First-principles data

At the r2SCAN level, CaThSb2 [R-3m] shows a theoretical energy gap of 0.28 eV.
According to r²SCAN+rVV10, InGe15Te31I [P1] (non-spin-polarized) has a theoretical energy gap of 0.42 eV.
According to HSE06, GaNbSi22O48 [P1] has a theoretical energy gap of 5.75 eV.
At the r²SCAN+rVV10 level, MnAt2 [P-3m1] shows a theoretical energy gap of 2.24 eV.
At the HSE06 level, PbNb2O6 [C2/c] shows a theoretical energy gap of 3.98 eV.
According to HSE06, Mg4HfSn4GeF30 [P1] has a theoretical energy gap of 4.72 eV.
At the HSE06 level, germanium disulfide [Ibam] shows a theoretical energy gap of 3.03 eV. In the lab, GeS2 (amorphous, glass) shows an optical gap of 3.2 eV (approximate).
According to HSE06, In3PS3 [Pmn21] has a theoretical energy gap of 1.78 eV.
According to DD-r²SCANH with spin-orbit coupling, CsCuZrSe2S [Cmcm] has a theoretical energy gap of 1.34 eV.
At the HSE06 level, Tl3BeCl5 [I4/mcm] shows a theoretical energy gap of 4.45 eV.
At the HSE06 level, CALYO [I4mm] shows a theoretical energy gap of 5.14 eV.
According to QSGW, ZnSbO3F [Cm] has a theoretical energy gap of 4.81 eV.
According to HSE06, Ga4Al2O9 [C2/m] has a theoretical energy gap of 4.69 eV.
According to HSE06, Zn4PSeSBr [I-4] has a theoretical energy gap of 2.74 eV.
At the HSE06 level, LiTl11Sr12Br24Cl12 [Cm] shows a theoretical energy gap of 4.64 eV.
At the r2SCAN level, ZnGa2GeN4 [P-42m] shows a theoretical energy gap of 1.75 eV. Measurements on ZnGa2GeN4 (alloy, P63mc) find a band gap of 3.02 eV.